Crystal; Space group; System; Theory; Remark; Result; measured
Sn2Si3C4Ge; R3m, #160; -; rev-vdW-DF2; -; calculated band gap 0.00 eV; -
WSSe; -; freestanding sheet, biaxially strained in plane by +3.2%; LAK; doubtful; ionization potential 5.05 eV; -
LuTb4Co2As; I4/mcm, #140; -; DFT-PBE; -; formation energy -0.48 eV/atom; -
rutile (TiO2); -; ε_[001] = +1.2%, uniaxial; PET-OMAD-S (machine-learned potential); -; volume 10.4 Å³/atom; unstrained TiO2 (P42/mnm): volume = 10.41 Å³/atom (diffraction)
NbOCl3; P-421m; +3.6% uniaxial strain along [100]; r2SCAN+D3(BJ); doubtful; hole mass (harmonic mean over directions) 2.966 m_e; -
HfSnS2Se2; -; sheet, +3% biaxial strain in its plane; DFT-r2SCAN; doubtful; ionization potential 6.58 eV; -
TiSi2O6; C2; -; DFT-PBE; -; calculated smallest direct gap 4.274 eV; -
NaLaHf2O6; I-42m, #121; -; DFT-PBE; doubtful: it includes the strain energy of another functional's geometry; formation energy -3.23 eV/atom; -
Mg2SnGeO6; R3, #146; -; SevenNet-l3i5 (machine-learned potential); -; formation energy -2.09 eV/atom; -
WMoCSi; P3m1; -2% biaxial strain in the (0001) plane; DFT-PBEsol; -; "density of states within about 0.2 eV of the Fermi level 0.423 states/eV per atom; mean Fermi velocity 4.183 10⁵ m/s; energy relative to the unstrained cell 16.95 meV/atom; mean in-plane stress, positive in tension -10.38 GPa"; -
GaAlNP; P3m1, #156; -; PET-OMAD-S (machine-learned potential); -; volume 15.2 Å³/atom; -
RhCuAl2; P4mm, #99; -; PET-MAD-S 1.6 (machine-learned potential); -; volume 13.6 Å³/atom; -
zeta′-Au5Sn; -; +1.6% (10-10) biaxial strain, out-of-plane dimension fixed; DFT-r2SCAN; -; "mean distance to the nearest neighbour 2.946 Å; shortest distance from Au to its first shell of neighbours 2.924 Å; longest distance from Au to its first shell of neighbours 3.043 Å"; -
Sn3GeSi2N8; Pm; -3.6% biaxial strain in the (001) plane, other dimensions held; DFT-PBEsol; -; electron effective mass 0.25 m_e; -
LiAgCl2; Pmn21, #31; -; DFT-r2SCAN; -; formation energy -1.33 eV/atom; -
B1 BaTe; -; ε_[111] = -3%, uniaxial; DFT-PBEsol; -; calculated band gap 1.29 eV; -